Simulation summary

Task: estimate the HISS result for YCu2Zn3 [P6/mmm].
Answer: average volume per atom 16.1 Å³ per atom

Task: estimate the r²SCAN result for MoCu4Al3 [P4/mmm] (on the lattice of MoRu4Al3).
Answer: lowest optical-branch frequency at the BZ center (negative for an imaginary mode) -31.36 cm⁻¹

Q: What does PBEsol give for CdZnSSe [P6_3mc]?
A: The computed smallest direct gap is 1.098 eV.
When Cd0.5Zn0.5S0.5Se0.5 (wurtzite, P63mc) is measured, the band gap is 2.45 eV (film, 300 K, optical transmission).

Q: What does r²SCAN give for SrMgIn3 [I-4m2]?
A: The average volume per atom is 27.9 Å³ per atom.

Task: estimate the PBEsol+DMFT result for TaMoAs2 [Imm2].
Answer: max. long-lived d moment (PM state) 0.050 μ_B, max. d-shell μ_inst 1.755 μ_B and quasiparticle mass renormalisation 1.060

Task: estimate the PBEsol result for Eu4Sb2O [I4/mmm] (remark: doubtful).
Answer: DOS near EF (about ±0.2 eV) 0.993 states/eV per atom

Q: What does r²SCAN give for MgTi4SnC2 [P-6m2]?
A: The ρ(300 K) is 17.9 μΩ-cm.

Task: estimate the optPBE-vdW result for BaPdSb2 [Cmcm].
Answer: average volume per atom 29.3 Å³ per atom

Q: What does AM05 give for Ca2N2H [C2/c]?
A: The E_f is -0.80 eV/atom.

Task: estimate the r²SCAN result for sylvanite (AuAgTe4) (remark: without LO-TO splitting).
Answer: ω_max(Γ) 170 cm⁻¹
When AuAgTe4 (P2/c) is measured, the highest zone-centre phonon is 158 cm⁻¹ (300 K, polarized Raman).

Q: What does r²SCAN give for FrCs2I2Br [Cm] (remark: doubtful)?
A: The harmonic average of the effective mass of holes over crystal directions is 1.857 m_e.

Q: What does HSE06 give for TiO3 [R-3m]?
A: The computed energy band gap is 0.00 eV.